Simulation summary

1. nickel monoaluminide [No. 198]: EAM (force field) volume 12.0 Å³/atom; vs experiment: NiAl (Pm-3m): volume 11.96 Å³/atom (diffraction)
2. indium(III) fluoride [No. 167], tin replacing indium, 1 out of 8: r2SCAN meta-GGA a-axis lattice constant 5.268 Å, unit cell dimension c 14.77 Å, ⟨d⟩ from the doped site to its 6 NNs 2.082 Å, change in average atomic volume 1.230 %
3. ordered ZrS1.5Se0.5 [No. 156], phosphorus replacing sulfur (site 2 of 3), 1 out of 12: PBE+D3(BJ) (remark: doubtful) mean density of states in a window of roughly ±0.4 eV centred on EF 0.325 states/eV per atom
4. (010)-oriented InScS3 surface [No. 8], 7.6 Å thick layer: r2SCAN meta-GGA E_vac − E_VBM 6.69 eV
5. (010)-oriented LaBa2SbO6 surface [No. 12], 12.1 Å thick layer: rev-vdW-DF2 electron affinity 3.34 eV
6. InGa2AsSb2 [No. 156], tin replacing antimony (next to 1 Ga and 3 In), 1 out of 8: GGA-PBEsol a-axis lattice constant 4.282 Å, unit cell dimension c 10.74 Å, ⟨d⟩ from the doped site to its 4 NNs 2.705 Å, change in average atomic volume -0.449 %
7. (110)-oriented Al3Au3Ni2 surface [No. 99], 11.5 Å thick layer: GGA-PBE theoretical energy band gap 0.00 eV
8. AlInNSb [No. 160], oxygen replacing nitrogen, 1 out of 7: GGA-PBE (remark: doubtful) mean density of states in a window of roughly ±0.4 eV centred on EF 0.273 states/eV per atom
9. Os2CsO6 [No. 141], strontium replacing cesium, 1 out of 4: GGA-PBEsol mean density of states in a window of roughly ±0.4 eV centred on EF 0.565 states/eV per atom
10. ZrTa3Si2Ge2 [Fmmm]: GGA-PBE formation enthalpy -0.23 eV per atom
11. (100)-oriented NbVO4 surface [No. 119], 3.9 Å thick layer: LDA+U net magnetic moment μ 0.33 μB per atom
12. Zn2SeS [Pmn21], (100) surface, 3.9 Å film: GGA-PBE E_vac − E_VBM 6.22 eV
13. B2 ZnTi, neutral vacancy on the zinc sublattice, Zn-rich case, periodic cell with 32 atoms: GGA-PBE (remark: doubtful) energy of formation 1.83 eV
14. ordered Cd0.6Zn0.4S [No. 8]: WC theoretical widest band gap in the vicinity of the Fermi level 1.326 eV, theoretical energy gap between occupied and unoccupied states 1.326 eV
15. ScIn3Si4O14 [C2]: SevenNet-l3i5 (machine-learned potential) volume 12.3 Å³/atom
16. InSbTe3, 2D slab: PBE0@PBE (remark: doubtful) electron affinity 4.53 eV
17. TaNbN2 [Pc]: GGA-PBE (remark: doubtful) me* 0.50 m₀
18. MgCuSn [F-43m]: DFT-LDA mean density of states in a window of roughly ±0.2 eV centred on EF 0.334 states/eV per atom, mean Fermi speed 10.27 10⁵ m/s
19. ScGa2AlO6 [R3]: MACE-MPA-0 (machine-learned potential) volume 10.1 Å³/atom
20. (010)-oriented Ga3PAs2 surface [No. 44], 12.0 Å thick layer: HSE06@PBE theoretical Eg^dir 1.794 eV
21. HgZn3Cd8S2Se10 [No. 1]: r2SCAN meta-GGA formation enthalpy -0.74 eV per atom
22. Sb2Se2Te [R3m], sheet, 3 layers: r²SCAN+D3(BJ) (remark: doubtful: it includes the strain energy of another functional's geometry) cleavage energy 0.35 J m⁻²
23. (110)-oriented B2 CoGa surface [No. 221], 16.3 Å thick layer: MS2 (remark: doubtful: it includes the strain energy of another functional's geometry) surface formation energy 1.79 J m⁻²
24. ordered CdSe0.5Te0.5 [No. 115], +2% biaxial strain in the (001) plane: HSE06 hybrid DFT theoretical widest band gap in the vicinity of the Fermi level 1.407 eV, theoretical energy gap between occupied and unoccupied states 1.407 eV
25. hexagonal GaTe [P63/mmc], sheet, 3 layers: r²SCAN+D3(BJ) theoretical energy band gap 0.80 eV; vs experiment: GaTe (P63/mmc): smallest direct gap 1.45 eV (film, optical transmission)
26. (11-20)-oriented NbVCN surface [No. 156], 7.2 Å thick layer: GGA-PBEsol surface formation energy 2.91 J m⁻²
27. LuTiN2 [P4/mmm]: GGA-PBEsol a-axis lattice constant 3.163 Å, unit cell dimension c 4.446 Å, density 9.364 g/cm³, mean NN distance 2.223 Å, separation of the closest pair of atoms 2.223 Å
28. W3Ta2CN4 [No. 187], oxygen replacing nitrogen (next to 6 W), O doping level: 8.33%: GGA-PBE mean density of states in a window of roughly ±0.4 eV centred on EF 0.357 states/eV per atom
29. (11-20)-oriented ordered In0.5Al0.5P0.5As0.5 surface [No. 160], 8.2 Å thick layer: GGA-PBE mean NN distance 2.451 Å, geometric slab thickness excluding atomic radii 7.165 Å, separation of the closest pair of atoms 2.365 Å
30. (11-20)-oriented lanthanum yttrium oxide surface [No. 164], 3.8 Å thick layer: PET-OMAD-S (machine-learned potential) surface formation energy 0.92 J m⁻²
31. orthorhombic magnesium germanium nitride [No. 33]: GGA-PBEsol a-axis lattice constant 5.502 Å, length of lattice vector b 6.625 Å, unit cell dimension c 5.177 Å, density 4.399 g/cm³, mean NN distance 1.914 Å, separation of the closest pair of atoms 1.854 Å; vs experiment: a = 5.494, b = 6.611, c = 5.166 Å (wurtzite-derived orthorhombic, powder, on the paper's own axes), density 4.41 g/cm³ (X-ray density, X-ray powder diffraction)
32. AgCaP [No. 189]: MS2 (remark: doubtful: it includes the strain energy of another functional's geometry) formation enthalpy -0.76 eV per atom